crystal & symmetry & case & theory & atomic volume [A^3/atom] & expt. \\
\hline
SnAu$_{2}$Ag$_{2}$Sb & #99 & - & OFR2 & 20.0 & - \\
HfTaB4 & P6/mmm & - & AM05 & 9.3 & - \\
GeSb$_{2}$S$_{4}$ & #166 & - & rVV10 & 24.0 & - \\
Al$_{5}$Ag & #12 & - & optB86b-vdW & 16.6 & - \\
SnMgN$_{2}$ & #141 & - & PBEsol & 11.2 & - \\
PdNi2AgSn2 & Cmmm & - & optB88-vdW & 18.9 & - \\
CuAgCd & #107 & - & PBEsol & 15.8 & - \\
MgCsSbBr$_{6}$ & #149 & - & MS-PBEl & 42.5 & - \\
Bi$_{2}$Te$_{5}$ & #12 & - & r2SCAN+D3(BJ) & 37.5 & - \\
AuKSe & #63 & - & OFR2 & 28.7 & volume 29.27 Å³/atom (diffraction) \\
tetragonal ordered HgS₀.₂₅Se₀.₂₅Te₀.₅ & P4̄2m & - & PET-OMAD-S (machine-learned potential) & 30.7 & - \\
InZnScLu & #139 & biaxially strained by -3% in the (110) plane & HISS+SOC & 21.3 & - \\